Calculated properties

| crystal | space group | system | functional | remark | highest-frequency Γ mode without LO–TO splitting [cm-1] | measured |
|---|---|---|---|---|---|---|
| rhombohedral SnLiAs | R-3m | -3% equibiaxial strain in (10-10), other strain components zero | r2SCAN meta-GGA | without LO-TO splitting | 368 | - |
| In7P5Sb2 | R3m | - | r2SCAN meta-GGA | without LO-TO splitting | 322 | - |
| orthorhombic Pt3Mo | Pmmn | - | DFT (PBEsol) | without LO-TO splitting | 202 | - |
| cubic InCuNiHf | F-43m | biaxially strained by -1% in the (001) plane | r2SCAN meta-GGA | without LO-TO splitting | 186 | - |
| trigonal RuHfI6 | P-31m | biaxially strained by -1.5% in the (0001) plane | PET-MAD-S 1.6+D3(BJ) (machine-learned potential) | without LO-TO splitting | 199 | - |
| BaCd2F6 | Immm | - | r2SCAN meta-GGA | without LO-TO splitting | 385 | - |
| Heusler SnFe2Ti | - | - | r2SCAN meta-GGA | doubtful: the run may have ended in a false, metastable or unconverged electronic or spin state; without LO-TO splitting | 278 | - |
| rhombohedral GaZn2Au | R3m | - | DFT (PBEsol) | without LO-TO splitting | 187 | - |
| GaAl2N3 | P3m1 | -1% biaxial strain in the (0001) plane | DFT (PBEsol) | without LO-TO splitting | 784 | - |
| tetragonal InCoSc2 | P4/mmm | biaxially strained by -0.5% in the (100) plane | HSE06 hybrid DFT | without LO-TO splitting | 263 | - |
| rhombohedral ordered Mg0.5Cd0.5Se | R3m | - | MACE-MPA-0 (machine-learned potential) | without LO-TO splitting | 293 | - |
| orthorhombic Cu2SiS3 | Imm2 | - | PET-OMat-S (machine-learned potential) | without LO-TO splitting | 534 | - |
| 2H-germanium | - | - | MACE-MPA-0 (machine-learned potential) | without LO-TO splitting | 275 | highest zone-centre phonon = 299 cm⁻¹ (4-layer polytype, powder, Raman) |
| monoclinic stannic oxide (SnO2) | C2/m | - | AM05 | without LO-TO splitting | 703 | SnO2 (rutile (cassiterite), P42/mnm): highest zone-centre phonon = 773 cm⁻¹ (Raman) |
| tetragonal ordered In0.6Al0.4P | I-4m2 | - | r2SCAN+D4 | without LO-TO splitting | 434 | - |
| BaCu2As2 | P4/nmm | on the lattice of BaCu2Sb2 | DFT (PBEsol) | without LO-TO splitting | 161 | - |
| tetragonal Sn2Au2Ba | I4/mmm | at the lattice parameters of BaAu2Ga2 | PET-OMAD-S (machine-learned potential) | without LO-TO splitting | 194 | - |
| Sr3AsBr3 | Pm-3m | on the lattice of Sr3SbBr3 | SG4 | without LO-TO splitting | 125 | - |
| tetragonal Ni5SiAs | P4/mmm | +1% axial strain in the [001] direction | PET-OMat-S (machine-learned potential) | without LO-TO splitting | 315 | - |
| orthorhombic Si2CN4 | Aea2 | ε = +2.4% along [100], all other strain components zero | DFT (PBEsol) | without LO-TO splitting | 2284 | - |
| triclinic ordered Ge0.5SiSn0.5PbC2 | P1 | -1% axial strain in the [001] direction | DFT (PBEsol) | without LO-TO splitting | 740 | - |
| tetragonal AuPd2Zr | I4/mmm | under 20 GPa | DFT (PBEsol) | without LO-TO splitting | 219 | - |
| trigonal Mo2Ta3Nb4 | P-3m1 | - | r2SCAN meta-GGA | without LO-TO splitting | 217 | - |
| rhombohedral Mg2SCl2 | R-3m | - | PET-OMat-S+D3(BJ) (machine-learned potential) | without LO-TO splitting | 384 | - |
| C15 Co2Nb | - | biaxially strained by +3% in the (001) plane | MACE-MPA-0 (machine-learned potential) | without LO-TO splitting | 294 | - |
| triclinic ordered MoOI3.5Br0.5 | P1 | - | rVV10 | without LO-TO splitting | 729 | - |
| hexagonal nickel dioxide (NiO2) | P63mc | - | rVV10 | doubtful: it relaxed to a cell whose proportions differ from the given one's by over 8%; without LO-TO splitting | 629 | - |
| rhombohedral HfSeH2 | R3m | - | DFT (PBEsol) | without LO-TO splitting | 1396 | - |
| CsKWO2F4 | Cm | - | r2SCAN meta-GGA | without LO-TO splitting | 881 | - |
| orthorhombic silicon dioxide (SiO2) | C2221 | +4.5% axial strain in the [001] direction | DFT (PBEsol) | without LO-TO splitting | 1216 | unstrained SiO2 (P42/mnm): highest zone-centre phonon = 966.2 cm⁻¹ (Raman) |
| Ga4PAs2Sb | I-4 | - | r2SCAN meta-GGA | without LO-TO splitting | 339 | - |
| monoclinic ordered Si0.5Ge0.25Sn0.25 | Cm | - | r2SCAN meta-GGA | without LO-TO splitting | 428 | - |